Computed values

crystal & symmetry & case & experiment & theory & remark & result \\
\hline
AuAgPd$_{2}$Sc$_{2}$ & Amm2, No. 38 & - & - & GGA-PBEsol & - & density of states N(E) averaged over approximately E$_{F}$ ± 0.4 eV 0.540 states/eV per atom; max. Γ phonon freq. (computed cell) 244.6 cm⁻¹; ScPdAg–ScPdAu mixing energy (I4mm endmembers as reference) -5.765 meV atom⁻¹ \\
GeSi3 & P-4m2 & +0.75% biaxial strain in the (001) plane & - & WC & - & strain-induced change in total energy 1.134 meV atom⁻¹; mean in-plane stress σ$_{∥}$ (positive = tensile) 1.172 GPa \\
MnCoRuSn & Pmmm & - & - & HSE06 & - & magnetic moment per atom 1.32 μB per atom \\
MnTa$_{4}$ & I4/m, No. 87 & - & - & HSE06 & - & calculated E$_{gap}$ 0.00 eV \\
MnRb$_{2}$I$_{4}$ & I4/mmm, No. 139 & -0.75% biaxial strain in the (001) plane & - & HSE06 & - & magnetic moment per atom 0.00 μB per atom \\
HfRhPtIn & I-4m2 & - & - & GGA-PBEsol & - & ρ × λ parallel to the c axis 33.50 10⁻¹⁶ Ω m²; ν (Hill average) 0.345; polycrystalline P-wave velocity 4.383 km s⁻¹; aggregate shear-wave velocity V$_{S}$ 2.131 km s⁻¹; θ$_{D}$ from elastic constants 278.7 K \\
In$_{2}$LiSbTe$_{2}$ & I-4m2, No. 119 & -0.75% biaxial strain in the (110) plane & - & TM & - & V/N 32.7 Å³ per atom \\
VTl$_{3}$Se$_{4}$ & I-43m, No. 217 & - & - & GGA-PBEsol & - & E$_{f}$ -0.48 eV/atom \\
InGaY2N4 & R3m & - & - & HSE06 & - & calculated E$_{gap}$ 1.72 eV \\
beta-MoB & Cmcm & - & a = 3.142, b = 8.496, c = 3.072 Å (on the paper's own axes), density 8.4 g/cm³ (β) & r²SCAN & - & cell length a 3.146 Å; cell length b 8.497 Å; c-axis length 3.082 Å; volumetric mass density 8.606 g/cm^3; average nearest-neighbor distance ⟨d$_{NN}$⟩ 2.081 Å; minimum first-shell distance around Mo 2.317 Å \\
Al6CuNi5 & Immm & - & - & SevenNet-0 (machine-learned potential) & - & K$_{0}$ 123 GPa \\
CoGe$_{2}$Al$_{6}$ & P-62m, No. 189 & - & - & LDA & - & density of states N(E) averaged over approximately E$_{F}$ ± 0.2 eV 0.219 states/eV per atom \\
TlAg2InCl6 & R-3 & - & - & r²SCAN & - & one-third of the trace of the high-frequency dielectric tensor 3.267; directionally averaged long-wavelength refractive index 1.808 \\
T′-CuLa$_{2}$O$_{4}$ & - & - & CuLa2O4 (Cmce): volume 13.58 Å³/atom (diffraction) & r²SCAN & - & V/N 14.4 Å³ per atom \\
Pt$_{2}$Cs$_{4}$S$_{2}$TeSe & Cm, No. 8 & at 2 GPa & - & HSE06 & - & calculated E$_{gap}$ 2.08 eV \\
InHgRbF$_{6}$ & P312, No. 149 & - & - & SCAN & doubtful: it includes the strain energy of another functional's geometry & E$_{f}$ -2.42 eV/atom \\
Ca$_{2}$SrBaSb$_{2}$O & I4mm, No. 107 & - & - & rSCAN & - & E$_{f}$ -1.89 eV/atom \\
SnCd$_{3}$Se$_{2}$Te$_{2}$ & Fmm2, No. 42 & - & - & r²SCAN & - & lowest zone-center optical phonon frequency (negative if imaginary) 25.89 cm⁻¹ \\
BeK$_{2}$RbCsAs$_{2}$ & R3m, No. 160 & - & - & SCAN+rVV10 & doubtful: it includes the strain energy of another functional's geometry & E$_{f}$ -0.51 eV/atom \\
hcp Hf & P6$_{3}$/mmc, No. 194 & -1% biaxial strain in the (10-10) plane & unstrained Hf (hcp, P63/mmc): band gap 0 eV (a metal, no gap) & HSE06 & - & calculated E$_{gap}$ 0.00 eV \\
Ba3PCl3 & Pm-3m & - & - & PET-OMAD-S (machine-learned potential) & - & V/N 36.1 Å³ per atom \\
Al$_{8}$Zr$_{3}$Lu & P3m1, No. 156 & - & - & PET-OMat-S (machine-learned potential) & - & V/N 18.1 Å³ per atom \\
Ge$_{3}$Ga$_{3}$Sb$_{3}$SeS$_{2}$ & P31m, No. 157 & +2% uniaxial strain along [11-20], other dimensions held & - & r2SCAN+D3(BJ) & - & lowest zone-center optical phonon frequency (negative if imaginary) 56.04 cm⁻¹ \\
wolframite-type ScTaO4 & P2/c & +0.75% biaxial strain in the (010) plane & - & GGA-PBEsol & - & lowest zone-center optical phonon frequency (negative if imaginary) 111.3 cm⁻¹ \\
AlB3N3As & Pm & - & - & GGA-PBEsol & without LO-TO splitting & ω$_{max}$(Γ) 1110 cm⁻¹ \\
Fe2CoGe & F-43m & - & - & LDA & - & density of states N(E) averaged over approximately E$_{F}$ ± 0.2 eV 0.636 states/eV per atom; average v$_{F}$ 3.314 10⁵ m/s; spin polarization near the Fermi level -6.28 %; largest on-site spin moment 2.770 μ_B \\
AlB$_{4}$N$_{5}$ & I-4m2, No. 119 & at 2.5 GPa & - & r2SCAN50 & - & calculated E$_{gap}$ 7.64 eV \\
CaIn3 & Pm-3m & - & - & LDA & - & K$_{0}$ 49 GPa \\
LuCuO2 & R-3m & -1% biaxial strain in the (10-10) plane & - & r2SCAN+D3(BJ)-ATM & - & strain-induced change in total energy 2.721 meV atom⁻¹; mean in-plane stress σ$_{∥}$ (positive = tensile) -3.063 GPa \\
ordered Sn$_{0.5}$Ge$_{0.5}$ & F-43m, No. 216 & -0.75% biaxial strain in the (110) plane & - & PET-MAD-S 1.6 (machine-learned potential) & - & strain-induced change in total energy 0.917 meV atom⁻¹; mean in-plane stress σ$_{∥}$ (positive = tensile) -0.663 GPa \\
WV$_{6}$Ge & Pm-3, No. 200 & - & - & r²SCAN & - & E$_{f}$ -0.18 eV/atom \\
SnGaAg & Fmmm, No. 69 & - & - & r²SCAN & - & E$_{f}$ 0.15 eV/atom \\